We ran r2SCAN+D3(BJ)-ATM+SOC on RhCu2In in P4/mmm ([001] axis strained uniaxially by +2.4%) and found that its volume per atom is 14.2 Å³/atom.

We ran optB88-vdW on YGa3 in Pm-3m and found that its volume per atom is 20.0 Å³/atom.

When Ga2CS in I-42d (under biaxial strain of -3.6% in the (100) plane) is calculated with r2SCAN+D4, the computed smallest valence-to-conduction band gap at the same k-point is 1.747 eV.

We ran rVV10 on ordered Hf0.5Zr0.5PtSe2Te2 in Cm and found that its computed band gap is 0.00 eV.

We ran PBEsol on Pb2ZnSSe2 in P3m1 and found that its hole effective mass (harmonic mean over directions) is 0.716 m_0.

When Ti5W in P-1 is calculated with HSE06, the electronic density of states near the Fermi level (within about 0.2 eV) is 0.750 states/eV per atom.

When NbN in I41md (under biaxial strain of +2.4% in the (001) plane) is calculated with HSE06, the computed smallest valence-to-conduction band gap at the same k-point is 1.016 eV.

We ran HSE12s on ordered AgZnAl0.5In0.5Se3 in P1 and found that its computed band gap is 1.38 eV.

We ran PBEsol+DMFT on TaNb5 in C2/m and found that its long-time d-shell moment in the paramagnet (maximum over sites) is 0.154 μB, its maximum instantaneous local moment of a d shell is 1.742 μB and its quasiparticle mass enhancement is 1.099.

We ran PET-MAD-S 1.6+D3(BJ) (machine-learned potential) on AuPS2 in Pm (+1% biaxial strain in the (100) plane) (remark: without LO-TO splitting) and found that its maximum zone-center phonon frequency (no LO-TO splitting) is 556 cm^-1.

When MgLi2SiTe4 in I-42m is calculated with optB88-vdW (remark: without LO-TO splitting), the maximum zone-center phonon frequency (no LO-TO splitting) is 377 cm^-1.

When Ga2Al2TeSe5 in Cm is calculated with LDA, the electron band mass is 0.36 m_0.

When Ba6ZrSe8 in Fm-3m is calculated with PBEsol, the volume per atom is 35.4 Å³/atom.

We ran PBEsol on pyrite-type MgO2 (-1.5% biaxial strain in (001), no Poisson relaxation) and found that its computed band gap is 3.94 eV. When MgO2 (Pa-3) is measured, the optical gap is 4.41 eV (nanostructure, UV-Vis absorption).

We ran PBEsol on VTa3 in P4/mmm (in the unit cell of VW3) and found that its ab-plane electron-phonon resistivity at 300 K is 12.82 μΩ cm, its c-axis electron-phonon resistivity at 300 K is 12.50 μΩ cm, its electron-phonon coupling parameter is 0.939 and its 300 K electron mean free path is 3.342 nm.

We ran PBEsol on Os3As2 in P-3m1 ([0001], [11-20] shear strain component = +1.5%) and found that its computed band gap is 0.00 eV.

We ran PBEsol on MgLiCuSnS4 in I-4 and found that its hole effective mass (harmonic mean over directions) is 0.638 m_0, its Hill-averaged shear modulus GH is 20.46 GPa, its Young's modulus (Voigt–Reuss–Hill average) is 54.48 GPa, its highest Γ-point phonon frequency of the simulation cell is 389.0 cm^-1, its E_mix (ref. MgCu2SnS4 and MgLi2SnS4, both I-42m) is 1.420 meV/atom and its Poisson's ratio (Voigt–Reuss–Hill average) is 0.331.

We ran LDA on ordered In0.8Ga0.2As0.8Sb0.2 in R3m and found that its computed band gap is 0.00 eV.

When Sn3S2Se2Te2 in P3m1 is calculated with rev-vdW-DF2, the volume per atom is 27.6 Å³/atom.

We ran PET-OMat-S (machine-learned potential) on Mn2AlSi in I4mm and found that its formation enthalpy is -0.27 eV atom⁻¹.

When SrNiPtZn2 in Cmcm is calculated with PBEsol (remark: without LO-TO splitting), the maximum zone-center phonon frequency (no LO-TO splitting) is 233 cm^-1.

We ran TASK on MgGa2PbN4 in Pmm2 (remark: doubtful) and found that its hole effective mass (harmonic mean over directions) is 1.263 m_0.

We ran HSE06 on LiAgMgSiSe3Te in P1 (remark: without LO-TO splitting) and found that its maximum zone-center phonon frequency (no LO-TO splitting) is 425 cm^-1.

We ran r2SCAN+D3(BJ) on SiBiTe3 in P-31m and found that its formation enthalpy is -0.22 eV atom⁻¹.

When Rb2LiSb in Cmcm is calculated with PBEsol, the highest Γ-point phonon frequency of the simulation cell is 435.3 cm^-1.

We ran PBEsol on ordered PtI0.75Br1.25 in P1 (remark: doubtful) and found that its hole effective mass (harmonic mean over directions) is 0.646 m_0.

When MgCd2Bi2 in P-3m1 is calculated with sX-LDA, the computed band gap is 0.00 eV.

When NaAg2AlF6 in Fm-3m is calculated with HSE06, the formation enthalpy is -2.53 eV atom⁻¹.

We ran LAK on Nb3CrC4 in Pm-3m (under biaxial strain of +1% in the (001) plane) and found that its magnetization M is 0.30 μB per atom.

We ran PBEsol on ordered Mg0.4Cd0.4Hg0.2Se0.2Te0.8 in Cm (under biaxial strain of -2% in the (010) plane) and found that its strain energy is 5.081 meV/atom and its ⟨σ∥⟩ (tension positive) is -1.237 GPa.

We ran TASK on B3 MgO and found that its computed smallest valence-to-conduction band gap at the same k-point is 5.955 eV. Experimentally, MgO (magnesia, Fm-3m) has a band gap of 7.8 eV.

We ran HSE06 on Ca2CuPt3 in R-3m and found that its formation enthalpy is -0.88 eV atom⁻¹.